## fersmite (CaNb2O6)
r2SCAN results
V/N: 12.6 Å³/atom
experimental value: volume 12.41 Å³/atom (diffraction)

## K2Hf3O6(O2) (P21/m)
r2SCAN0 results
V/N: 17.0 Å³/atom

## PrCd3P3 (P63/mmc)
r2SCAN results
V/N: 24.1 Å³/atom
experimental value: volume 23.51 Å³/atom (diffraction)

## BIr2 (P6_3/mmc, #194)
r2SCAN results
V/N: 11.8 Å³/atom

## Fe2O3 (I4_1/amd, #141)
r2SCAN+U results
V/N: 11.0 Å³/atom
experimental value: Fe2O3 (R-3c): volume 10.09 Å³/atom (diffraction)

## W3O8 (Cmmm)
r2SCAN results
V/N: 13.4 Å³/atom

## 1T-PdS2
optB86b-vdW results
V/N: 17.2 Å³/atom
experimental value: PdS2 (Pbca): volume 18.99 Å³/atom (diffraction)

## BaGe3O17Si2Y4 (P-1, #2)
HSE06 results
V/N: 14.0 Å³/atom

## Ni3Ti-type Pd3Zr
r2SCAN+rVV10 results
V/N: 15.8 Å³/atom
experimental value: volume 15.74 Å³/atom (diffraction)

## KTlGa2Te3 (P2/m)
r2SCAN+rVV10 results
V/N: 33.4 Å³/atom

## BaCeKO6Sb (F-43m, #216)
r2SCAN results
V/N: 15.1 Å³/atom

## LiMo2NaO12V2 (Cm, #8)
r2SCAN+rVV10 results
V/N: 12.0 Å³/atom

## Ag3Sc (I4/mmm, #139)
r2SCAN results
V/N: 18.1 Å³/atom

## Li2Cu5S5 (C2)
r2SCAN results
V/N: 15.7 Å³/atom

## MgCuP (F-43m)
r2SCAN results
V/N: 16.2 Å³/atom

## Br2OSr2 (Ibam, #72)
r2SCAN results
V/N: 27.5 Å³/atom

## GdCuO3 (Pbcm)
r2SCAN results
V/N: 12.5 Å³/atom

## Ga5N4 (Pm)
r2SCAN results
V/N: 12.5 Å³/atom

## MgGaAsTe (Pca21)
r2SCAN+rVV10 results
V/N: 27.3 Å³/atom

## PdPt2Se3 (Pccm, #49)
HSE06 results
V/N: 19.7 Å³/atom

## B2OsW (P-6m2, #187)
r2SCAN results
V/N: 10.8 Å³/atom

## InNaSb4 (C2/c, #15)
r2SCAN+rVV10 results
V/N: 32.9 Å³/atom

## Sc4Nb4MoC4N5 (P-3m1)
PBEsol results
V/N: 10.9 Å³/atom

## Rh2Te5 (P-1)
r2SCAN+rVV10 results
V/N: 24.4 Å³/atom